TiSiC<sub>2</sub> [P6<sub>3</sub>mc], neutral antisite Si on the C sublattice (next to 3 Si and 1 Ti), supercell size: 32 atoms, reference: pure elements by PBE → formation energy 1.94 eV
InGaPSb [R3m], (11-20)-oriented surface, 6.4 Å thick layer by PBE → ionization potential 4.88 eV
GaAl<sub>2</sub>N<sub>3</sub> [P6<sub>3</sub>mc], Sn replacing Ga, 1/8 substitution by RPBE+D3 → theoretical widest gap near the Fermi level 2.497 eV, theoretical gap between filled and empty levels 0.000 eV [lab value: GaAl2N3 (alloy, P63mc): band gap 4.87 eV (film, optical transmittance and reflectance)]
Zn<sub>2</sub>Sn<sub>3</sub>O<sub>8</sub> [P6<sub>3</sub>mc] by LAK (remark: doubtful: it includes the strain energy of another functional's geometry) → formation energy -1.87 eV per atom
β-NaFeO2-type zinc germanium nitride, (010)-oriented surface, 6.5 Å thick layer by PBE → theoretical band gap 1.54 eV [lab value: bulk ZnGeN2 (Pna21): band gap 3.2 eV (powder, diffuse reflectance at room temperature)]
Co4SiGe3 [Cm], (010) surface, 5.5 Å film by PBEsol → mean distance to the nearest neighbour 2.286 Å, distance between the film's outermost nuclei 4.293 Å, shortest distance between two atoms 2.193 Å
Sn<sub>8</sub>Ge<sub>4</sub>Pb<sub>3</sub>Si [P3m1] by r2SCAN+rVV10 (remark: doubtful: it includes the strain energy of another functional's geometry) → formation energy 0.16 eV per atom
KGaF4 [I-4m2], Zn substituting for Ga, 1 in 5 by r²SCAN → theoretical widest gap near the Fermi level 5.183 eV, theoretical gap between filled and empty levels 0.841 eV
PdNi3 [Pmmm] by PBEsol → bulk modulus 217 GPa
In<sub>2</sub>Ga<sub>2</sub>AlAs<sub>2</sub>P<sub>3</sub> [Cm] by SevenNet-l3i5 (machine-learned potential) → volume 24.0 Å³ per atom
Al<sub>3</sub>Ag [Pm-3m] by PBEsol → density of states within about 0.2 eV of the Fermi level 0.344 states/eV per atom, mean Fermi velocity 12.89 10⁵ m/s
MnFeNi2 [Pmmm] by SevenNet-0 (machine-learned potential) (remark: not the ground state) → lowest optical phonon at the zone centre (negative if imaginary) 112.0 cm⁻¹
rhombohedral sodium niobium oxide [R3c], (11-20)-oriented surface, 8.2 Å thick layer by PBEsol → ionization potential 7.14 eV
FePt2Ni5 [P4/mmm], Pd substituting for Ni (next to 8 Ni and 4 Pt), 20% Pd by PBEsol → lattice constant a 5.269 Å, lattice constant c 3.547 Å, mean distance from the doped site to its 12 nearest neighbours 2.633 Å, change in volume per atom 4.570 %
CoCuAl [P3m1] by PBE → lowest optical phonon at the zone centre (negative if imaginary) 105.5 cm⁻¹
Sn<sub>2</sub>GeSiO<sub>8</sub> [P-1] by AM05 → mean electron effective mass 0.25 electron masses
BaMn2As2 [I4/mmm], neutral As vacancy, 25-atom cell by PBEsol → density of states within about 0.4 eV of the Fermi level 0.504 states/eV per atom, net spin moment of the cell 0.006 μB, largest spin moment on one atom 3.283 μB
NbMoW<sub>2</sub>Te<sub>8</sub> [Pm] by PBE+D3(BJ) → mean distance from W to its 8 nearest neighbours 2.793 Å, mean distance from Mo to its 8 nearest neighbours 2.791 Å
magnesia (MgO), (001) thin film, ca. 8 Å thick, outermost magnesium exchanged for zinc by WC → theoretical band gap 1.39 eV
ordered TiSe<sub>0.5</sub>S<sub>0.5</sub> [Imm2], (100)-oriented surface, 4.9 Å thick layer by rev-vdW-DF2 → work function 4.12 eV
Ti<sub>2</sub>ZrSSe<sub>5</sub> [P3m1] by LDA → density of states within about 0.4 eV of the Fermi level 0.286 states/eV per atom
ZnGe<sub>2</sub>SiTe<sub>2</sub> [R3m], ultrathin sheet, 2 monolayers by LDA (remark: doubtful) → work function 5.86 eV
Na3In2CoO6 [C2/m] by PBEsol → shear modulus (Hill average) 62.05 GPa, Young's modulus (Hill average) 156.7 GPa, highest zone-centre vibration of the computed cell 510.4 cm⁻¹, energy of mixing from NaCoO2 and NaInO2 in the R-3m structure 54.81 meV/atom, Poisson's ratio (Hill average) 0.263, longitudinal speed of sound in a polycrystal 5.928 km/s
hexagonal barium titanium oxide, neutral native Ti interstitial, supercell size: 30 atoms, reference: pure elements by MACE-MPA-0 (machine-learned potential) → formation energy 2.88 eV
europium hexaboride (EuB<sub>6</sub>) [Pm-3m] by PBE+D3(BJ)+U → net magnetic moment 1.00 μB per atom [lab value: net moment 1 μB/atom]
PtNiGe [Pmmn], (100)-oriented surface, 5.6 Å thick layer by PBEsol → work function 4.96 eV
TiNiGa [P-62m], (10-10) surface, 5.8 Å film by r²SCAN (remark: doubtful: it includes the strain energy of another functional's geometry) → surface energy 2.39 J/m²
SnGeSiN<sub>4</sub> [Pm], Al replacing Ge (site 1 of 2), 1/4 substitution by PBE (remark: doubtful: the moment doesn't fit the electron count, so bands are partly filled on this k-mesh) → net spin moment of the cell 0.672 μB, largest spin moment on one atom 0.204 μB
In2PAs [Pmn21], (100) surface, 4.3 Å film by PBEsol → electron affinity 3.57 eV
In2Ga3As5 [R3m] by optB88-vdW (remark: doubtful: it includes the strain energy of another functional's geometry) → formation energy -0.25 eV per atom
Ga3ScAl2N6 [P31m], (10-10) surface, 4.8 Å film by PBEsol → theoretical band gap 1.73 eV
Heusler Co2MnGa [Fm-3m], (110) surface, 8.0 Å film by MACE-MPA-0 (machine-learned potential) → surface energy 1.98 J/m²